Simulation summary

| Crystal | Symmetry | Case | Theory | Remark | Result | lab value |
|---|---|---|---|---|---|---|
| monoclinic Al2PtCo | P2_1, monoclinic | (0 0 1) surface plane, 4.7 Å film | GGA-PBEsol | - | surface energy σ 1.97 J/m² | - |
| rhombohedral MoV2NbO6 | R3, rhombohedral | Zr substituting for Nb (Zr_Nb), 1 in 4 | PBE+D2 | doubtful | net magnetic moment of the simulation cell (spin only) 11 μB; max. atomic spin moment ms 1.378 μB | - |
| FeS (iron(II) sulfide) | - | ultrathin sheet | r²SCAN | - | vacuum work function 4.95 eV | - |
| tetragonal Al6TaTi | P4/mmm, tetragonal | neutral Ta vacancy defect (Vac_Ta), 32-atom cell | LAK | - | average DOS within approximately ±0.4 eV of the Fermi level 0.283 states/eV per atom | - |
| zinc-blende indium phosphide | F-43m, cubic | (1 1 0) surface plane, 16.9 Å film | HSE06@PBE | - | E_vac − E_CBM 4.05 eV | electron affinity 4.4 eV ((110) face, derived from the photoelectric threshold) |
| rhombohedral ZnSc2O4 | R3m, rhombohedral | Ti substituting for Sc (Ti_Sc) (6-fold site), 1 in 8 | GGA-PBEsol | doubtful: the moment doesn't fit the electron count, so bands are partly filled on this k-mesh | net magnetic moment of the simulation cell (spin only) 0.748 μB; max. atomic spin moment ms 0.525 μB | - |
| trigonal ordered Mg0.5Zn0.5O | P3m1, trigonal | (11-20) surface plane, 9.9 Å film | PET-MAD-S 1.6+D3(BJ) (machine-learned potential) | - | surface energy σ 1.56 J/m² | - |
| trigonal GeIn3SbSe7 | P3m1, trigonal | neutral antisite Ge on the In sublattice (Ge_In) (site 2 of 3), 36-atom cell | DFT-LDA | doubtful | net magnetic moment of the simulation cell (spin only) 0.000 μB; max. atomic spin moment ms 0.000 μB | - |
| tetragonal Al2NiMn | P4/mmm, tetragonal | - | SevenNet-l3i5 (machine-learned potential) | - | volume 12.6 Å^3/atom | - |
| B1 lithium chloride | - | (0 0 1) surface plane, 5.1 Å film | PBE+D3(BJ) | - | E_vac − E_VBM 7.09 eV | - |
| HfZrO4 | Pmmn | (010) surface, 5.4 Å film | RPBE | - | calculated minimum vertical band gap 2.614 eV | - |
| rhombohedral ordered GaTe0.5Se0.5 | R3m, rhombohedral | ultrathin sheet, 3 layers | HSE06@PBE | - | calculated energy gap 1.12 eV | GaTe0.5Se0.5 (alloy, monoclinic, C2/m): band gap 1.8 eV (nanostructure, photoluminescence) |
| Al2MnCu | P4/mmm | (110) surface, 6.0 Å film | GGA-PBE | - | average DOS within approximately ±0.2 eV of the Fermi level 0.506 states/eV per atom; degree of spin polarisation around EF -46.03 %; max. atomic spin moment ms 3.066 μB | - |
| monoclinic Mo4S6SeTe | Pm, monoclinic | Bi substituting for S (Bi_S) (site 5 of 6), 1 in 12 | DFT-LDA | - | calculated largest Eg near the Fermi energy 0.401 eV; calculated energy gap between occupied and unoccupied states 0.000 eV | - |
| tetragonal TlCsClI | P4mm, tetragonal | (1 1 0) surface plane, 13.7 Å film | HSE06@PBE | - | calculated energy gap 3.69 eV | - |
| rhombohedral ZrMgSb2 | R-3m, rhombohedral | (11-20) surface plane, 8.1 Å film | GGA-PBE | - | surface energy σ 0.73 J/m² | - |